Simulation summary

PBE gives Ba3Mn4Hg6In (space group Immm) a volume of 27 Å³ per atom.
PET-MAD-S 1.6 (machine-learned potential) gives HfNb2MoN4 (space group Cm) (+1.5% uniaxial strain along [001]) a volume of 11 Å³ per atom.
As measured, GdVO4 (I41/amd) has a volume of 13.63 Å³/atom (diffraction). PET-OMat-S (machine-learned potential) predicts that GdVO4 (space group I4_1/amd) has a volume of 14 Å³ per atom.
PBEsol predicts that Co3BN3 (space group P4/mmm) (remark: not the ground state) has a volume of 8 Å³ per atom.
In the lab, unstrained Se (P3221) shows a volume of 27.10 Å³/atom (diffraction). r²SCAN+rVV10 gives trigonal Se (space group P3221) (-0.75% uniaxial strain along [11-20]) (remark: doubtful: it relaxed to a cell whose proportions differ from the given one's by over 8%) a volume of 27 Å³ per atom.
PET-OMAD-S (machine-learned potential) predicts that TiNiGe (space group Pnma) (+1.2% biaxial strain in the (010) plane) has a volume of 14 Å³ per atom.
PET-OMat-S (machine-learned potential) gives VTaNbC3 (space group C2/m) (C2/m order with 67% unlike pairs) a volume of 11 Å³ per atom.
SCAN predicts that cubic LaH3 has a volume of 11 Å³ per atom.
PET-OMat-S (machine-learned potential) predicts that Mn3FeNi4 (space group P4/mmm) has a volume of 12 Å³ per atom.
rev-vdW-DF2 predicts that InScAsI (space group P-6m2) has a volume of 32 Å³ per atom.
PBE predicts that TaNb2Sb3 (space group Cm) has a volume of 21 Å³ per atom.
PET-OMAD-S (machine-learned potential) predicts that Nb2VN3 (space group P-6m2) (at 4 GPa) has a volume of 10 Å³ per atom.
PET-OMAD-S+D3(BJ) (machine-learned potential) predicts that In2Ga2Se3Te (space group Cm) has a volume of 26 Å³ per atom.
PBEsol predicts that In2AlP3 (space group Cc) has a volume of 24 Å³ per atom.
LDA predicts that ordered Mo0.5W0.5S2 (space group P-6m2) (+2% biaxial strain in the (0001) plane) has a volume of 18 Å³ per atom.
AM05 predicts that Ge2SeTe (space group P4/mmm) (at 0.5 GPa) has a volume of 24 Å³ per atom.
In the lab, unstrained SrTiO3 (I4/mcm) shows a volume of 11.84 Å³/atom (diffraction). PBEsol gives tetragonal SrTiO3 (-0.75% biaxial strain in the (001) plane) a volume of 12 Å³ per atom.
In the lab, InSb (F-43m) shows a volume of 33.85 Å³/atom (diffraction). r²SCAN+D3(BJ) predicts that β-tin-type InSb (space group I-4m2) has a volume of 27 Å³ per atom.
PBE gives Ca3P4 (space group Fdd2) a volume of 23 Å³ per atom.
CHGNet 0.3.0+D3(BJ) (machine-learned potential) gives W2MoS6 (space group Cm) (+2.4% biaxial strain in the (001) plane) a volume of 18 Å³ per atom.
PBEsol gives PdCoOSe (space group R3m) a volume of 14 Å³ per atom.
PET-OMat-S (machine-learned potential) gives Y3NiAlS7 (space group P6_3) (+1% biaxial strain in the (0001) plane) a volume of 21 Å³ per atom.
PBE+D3(BJ) predicts that MoReTe4 (space group Cm) has a volume of 25 Å³ per atom.
PBE gives Ba2ZrTiO6 (space group P4/mmm) (-1.6% uniaxial strain along [001]) a volume of 14 Å³ per atom.